First-principles data

## Hf₂TiSi₃C₆ (space group P31m)
PBE results
mean atomic volume: 13 Å³ per atom

## Ga2NAs (space group P3m1)
r2SCAN results
DOS within ~0.2 eV of EF: 0.129 states/eV per atom

## Au₂Ag, film, in (0001) orientation,, slab thickness ca. 14 Å, Miller indices {111} in the underlying cubic lattice, Ni substitution at the outermost Au positions
PBEsol results
workfunction: 4.9 eV

## In₂SeS (space group P6̄m2), As_S defect, 1 out of 8
PBE+D3(BJ) results
a: 3.985 Å
length of lattice vector c: 16.35 Å
average of the 3 shortest interatomic distances from the doping site: 2.601 Å
change in average atomic volume: 0.285 %

## CaBe₂Ge₂ (space group P4/nmm), V_Ge× defect (4-fold site), 30-atom supercell, referenced to the pure elements
optB88-vdW results
remark: doubtful: it includes the strain energy of another functional's geometry
formation energy: 0.7 eV

## rubidium calcium chloride (RbCaCl₃) (space group Pm3̄m)
LDA results
calculated energy gap: 4.8 eV

## Ag₃Au₂CuSn₆ (space group R3̄)
optB88-vdW results
DOS within ~0.4 eV of EF: 0.373 states/eV per atom

## germanium monosulfide (GeS) (space group R3m), V_Ge× defect, 32-site supercell, μ_Ge at the Ge-rich limit
optB86b-vdW results
remark: doubtful: it includes the strain energy of another functional's geometry
formation energy: 0.6 eV

## LiMgPt4 (space group P-6), neutral Mg-on-Li antisite, 36-atom cell, from the pure elements
PBEsol results
formation energy: -0.3 eV

## Mg3Zn4O7 (space group R3m), neutral O vacancy (site 1 of 7), 42-atom cell, from the pure elements
SevenNet-0+D3(BJ) (machine-learned potential) results
formation energy: 5.0 eV

## HZO (HfZrO₄) (space group I4̄m2), Y_Zr defect, 20% Y doping
r2SCANh results
calculated energy separation between the highest filled and lowest empty states: 0.000 eV
net spin magnetization integrated over the cell: 1 μB
largest local magnetic moment (spin contribution): 0.150 μB

## Na₃Cl₂Br (space group P6̄m2), V_Na× defect (next to 6 Cl), 24-atom simulation cell
PBE results
remark: doubtful: the moment doesn't fit the electron count, so bands are partly filled on this k-mesh
net spin magnetization integrated over the cell: 0.777 μB
largest local magnetic moment (spin contribution): 0.132 μB

## distrontium cuprate (Sr₂CuO₃) (space group Immm), (100) face, 7.1 Å thick film
PBEsol results
workfunction: 1.1 eV

## Hf₄P₂Se₃SCl₂, 2D sheet
HSE06 results
remark: doubtful
valence band maximum below the vacuum level: 5.7 eV

## MgZnSe2 (space group P4/mmm)
r2SCAN results
remark: doubtful
DOS within ~0.2 eV of EF: 0.072 states/eV per atom

## SnZnSi₂O₆ (001) (space group C2/c), 10.2 Å thick film
r2SCAN results
CBM depth below vacuum: 3.0 eV

## GaAlSe₃ (010) (space group Cc), 13.7 Å thick film
PBEsol results
remark: doubtful: it includes the strain energy of another functional's geometry
E_surf: 0.4 J/m²

## NbW₂Si₆ (001) (space group C2/m), 9.0 Å thick film
PBE results
workfunction: 4.2 eV

## TiMo₅ (100) (space group P2/m), 11.0 Å thick film
EAM (force field) results
E_surf: 2.6 J/m²

## TiNbRu2 (space group P4/mmm), (110) surface, 4.3 Å film
revPBE results
remark: doubtful
DOS within ~0.2 eV of EF: 0.839 states/eV per atom

## GeSi₃ (space group C2/m)
PBE results
remark: doubtful: it includes the strain energy of another functional's geometry
heat of formation: 0.0 eV/atom

## orthorhombic platinum silicide (space group Pnma)
PBE results
heat of formation: -0.7 eV/atom
expt.: formation enthalpy -120 kJ/mol, or -0.62 eV/atom (298.15 K)

## Na3BiO4 (space group I-42m), (100) surface, 5.2 Å film
LDA results
CBM depth below vacuum: 4.1 eV

## Ba₂S₃ (110) (space group I4₁md), 6.5 Å thick film
HSE06 results
calculated energy gap: 2.7 eV

## rock-salt silver chloride (001) (space group Fm3̄m), 8.2 Å thick film
WC results
remark: doubtful: it includes the strain energy of another functional's geometry
E_surf: 0.2 J/m²

## InScTe₃ (space group Cm)
SevenNet-l3i5+D3(BJ) (machine-learned potential) results
remark: without LO-TO splitting
maximum zone-center phonon frequency (no LO-TO splitting): 230 1/cm

## fcc ruthenium (111), 4.3 Å thick film
MACE-MPA-0 (machine-learned potential) results
E_surf: 2.1 J/m²

## IrCu (space group P4/mmm), (110) surface, 15.0 Å film
r2SCAN results
calculated energy gap: 0.0 eV

## IrCo₂Ni (100) (space group P2₁/m), 5.1 Å thick film
PBE results
workfunction: 4.8 eV

## Ba₂TiSnO₆ (space group Amm2), V_O× defect (next to 1 Sn and 1 Ti), 40-atom simulation cell
PBEsol results
mean outward NN displacement Δr around the defect: -0.089 Å
largest displacement of a host atom: 0.322 Å

## w-boron nitride
PET-MAD-S 1.6 (machine-learned potential) results
mean atomic volume: 6 Å³ per atom
expt.: BN (F-43m): volume 5.91 Å³/atom (diffraction)

## MgZnO₂ (112̄0) (space group P3m1), 8.2 Å thick film
WC results
CBM depth below vacuum: 3.4 eV